Computed values

In experiments on AlP (F-43m), a = 5.43 Å (zincblende (B3)).
Q: What does PBE0 give for zincblende aluminum phosphide?
A: The lattice constant a is 5.476 Å.

Experiment gives HfGeO4 (I41/a) a bulk modulus of 242 GPa (high-pressure angle-dispersive powder X-ray diffraction).
Task: estimate the vdW-DF2 result for scheelite hafnium germanate.
Answer: incompressibility 193 GPa

In the lab, PbMoO4 (I41/a) shows a highest zone-centre phonon of 876 cm⁻¹ (tetragonal wulfenite, powder, Raman spectroscopy).
Task: estimate the r2SCAN result for wulfenite (lead molybdate) (remark: without LO-TO splitting).
Answer: highest-frequency Γ mode without LO–TO splitting 884 1/cm

Task: estimate the optB88-vdW result for tetraindium triselenide (In4Se3) [Pnnm].
Answer: average volume per atom 28.8 Å3/atom

Experiment gives Ca3Ga3TaSi2O14 (P321) a volume of 12.35 Å³/atom (diffraction).
Q: What does LAK give for Ca3Ga3TaSi2O14 [P321]?
A: The average volume per atom is 12.6 Å3/atom.

Task: estimate the DD-r²SCANH result for ZrGeTe4 [Cmc2_1] (using the r2SCAN-rVV10 relaxed structure).
Answer: calculated smallest direct band-gap energy Eg,dir 0.87 eV

Task: estimate the PBE0 result for Cs2NaBiCl6 [Fm-3m].
Answer: formation enthalpy -1.73 eV per atom

As measured, BaSnO3 (Pm-3m) has a shear modulus of 99.9 GPa (ceramic, 298 K, 95% dense), a Young's modulus of 244 GPa (cubic, ceramic) and a Poisson's ratio of 0.22 (ceramic, 298 K, 95% dense, derived from measured E and G).
Q: What does rev-vdW-DF2 give for cubic barium stannate [Pm-3m]?
A: The isotropic shear modulus is 95.2 GPa, the isotropic Young's modulus is 234 GPa, the Poisson's ratio of a randomly oriented polycrystal is 0.229, the elastic constant C11 is 272 GPa, the elastic constant C12 is 80.1 GPa and the elastic constant C13 is 80.1 GPa.

When AlAs (F-43m) is measured, the formation enthalpy is -27.8 kcal/mol (298 K).
Task: estimate the HSE06 result for aluminum arsenide (AlAs).
Answer: formation enthalpy -0.62 eV per atom

As measured, Cs2Ba3(P2O7)2 (P212121) has a = 9.017, b = 9.606, c = 18.689 Å (296 K, diffraction, on the paper's own axes).
Task: estimate the r²SCANh result for Cs2Ba3(P2O7)2 [P2_12_12_1].
Answer: lattice constant a 9.003 Å, b 9.630 Å and lattice parameter c 18.772 Å

Measurements on MgB4 (Pnma) find a volume of 9.04 Å³/atom (diffraction).
Task: estimate the r²SCAN-L result for magnesium tetraboride (MgB4) [Pnma].
Answer: average volume per atom 8.9 Å3/atom

Measurements on ZrO2 (phase not stated) find a formation enthalpy of -1100.6 kJ/mol, or -3.8023 eV/atom (298 K).
Q: What does HSE06+D3 give for cubic ZrO2 [Fm-3m]?
A: The formation enthalpy is -3.61 eV per atom.

Measurements on TiBe12 (I4/mmm) find a bulk modulus of 123 GPa.
Task: estimate the r²SCAN+D4 result for ThMn12-type titanium beryllide.
Answer: incompressibility 130 GPa

When Hf2Cu (I4/mmm) is measured, a = 3.164, c = 11.153 Å (C11b).
Task: estimate the optB86b-vdW result for C11b Hf2Cu.
Answer: lattice constant a 3.154 Å and lattice parameter c 11.057 Å

Experimentally, ScCl3 (R-3) has a volume of 26.11 Å³/atom (293 K, diffraction).
Task: estimate the vdW-DF2 result for scandium chloride (ScCl3) [R-3].
Answer: average volume per atom 27.4 Å3/atom

In experiments on AsI3 (R-3), the band gap is 2.31 eV (90 K, indirect, optical absorption).
Task: estimate the PBE+D3 result for arsenic triiodide (AsI3) [R-3] (remark: it relaxed far from the starting structure).
Answer: calculated bandgap energy 1.97 eV

Experimentally, Na2O (Fm-3m) has a = 5.561 Å (antifluorite).
Q: What does rev-vdW-DF2 give for Na2O [Fm-3m]?
A: The lattice constant a is 5.546 Å.

Q: What does PBE0 give for beta-potassium sulfate?
A: The incompressibility is 29 GPa.

Task: estimate the optB86b-vdW result for Cs2Ag2TiS4 [P4_2/mcm].
Answer: calculated smallest direct band-gap energy Eg,dir 1.82 eV

Measurements on Ti2SnC (P63/mmc) find a = 3.164, c = 13.69 Å (211 MAX phase, hexagonal, powder, 300 K, synchrotron XRD).
Task: estimate the OFR2 result for titanium tin carbide MAX phase.
Answer: lattice constant a 3.155 Å and lattice parameter c 13.642 Å

Q: What does r²SCAN with independent particles and HSE06's gap, where absorption reaches 1 per μm give for Li2TiGeO5 [P4/nmm] (single point on the r2SCAN geometry) (remark: by direct transitions alone, 0.48 eV above the indirect gap)?
A: The calculated optical bandgap is 6.03 eV.

Experiment gives NiCO3 (R-3c) an ordered moment of 1.9 μB (for Ni, at 4.5 K, by neutron diffraction, on a powder).
Task: estimate the r²SCAN+D3 result for nickel carbonate (NiCO3) [R-3c] (remark: D3 may have made this false).
Answer: spin magnetic moment μS on the nickel atom 1.67 μB

Task: estimate the vdW-DF-cx result for KEuSiS4 [P2_1].
Answer: lattice constant a 6.479 Å, b 6.478 Å, lattice parameter c 8.650 Å and β 108.33 degrees

Experimentally, GdPt2 (Fd-3m) has a volume of 18.54 Å³/atom (diffraction).
Q: What does LDA give for GdPt2 [Fd-3m]?
A: The average volume per atom is 18.0 Å3/atom.

Measurements on RbCu2VS4 (Ama2) find a volume of 22.71 Å³/atom (293 K, diffraction).
Task: estimate the PBE+D3 result for RbCu2VS4 [Ama2].
Answer: average volume per atom 21.9 Å3/atom

Experimentally, KAg2PS4 (I-42m) has a volume of 22.56 Å³/atom (diffraction).
Q: What does AM05 give for KAg2PS4 [I-42m]?
A: The average volume per atom is 22.4 Å3/atom.

In the lab, AlSb (F-43m) shows a zone-centre TO phonon of 318 cm⁻¹ (zincblende, 298 K).
Q: What does BEEF-vdW give for aluminum antimonide (AlSb)?
A: The TO phonon wavenumber at the Brillouin zone centre is 303 1/cm.

Task: estimate the vdW-DF-cx result for rhombohedral cesium germanium chloride [R3m].
Answer: average volume per atom 30.8 Å3/atom

Experiment gives La4Ni3O10 (Cmce) a = 5.413, b = 27.96, c = 5.462 Å (diffraction, on the paper's own axes).
Q: What does optB86b-vdW give for La4310 (La4Ni3O10) [Cmce]?
A: The lattice constant a is 5.389 Å, the b is 27.705 Å and the lattice parameter c is 5.456 Å.

Q: What does LDA give for europium oxysulfate (Eu2O2(SO4)) [C2/c]?
A: The magnetization M is 1.33 μB/atom.

Task: estimate the vdW-DF-cx result for Hg7InS6Cl5 [P-1].
Answer: lattice constant a 7.422 Å, b 10.402 Å, lattice parameter c 13.733 Å, angle between the b and c axes 108.91 degrees, β 105.28 degrees and unit cell angle ∠(a, b) 93.41 degrees

Measurements on KNbO3 (Pm-3m) find a C11 of 255 GPa (cubic, high-temperature cubic phase) and a C12 of 80 GPa (cubic perovskite).
Q: What does B3LYP give for KNbO3 [Pm-3m]?
A: The isotropic shear modulus is 123 GPa, the isotropic Young's modulus is 304 GPa, the Poisson's ratio of a randomly oriented polycrystal is 0.234, the elastic constant C11 is 405 GPa, the elastic constant C12 is 82.4 GPa and the elastic constant C13 is 82.4 GPa.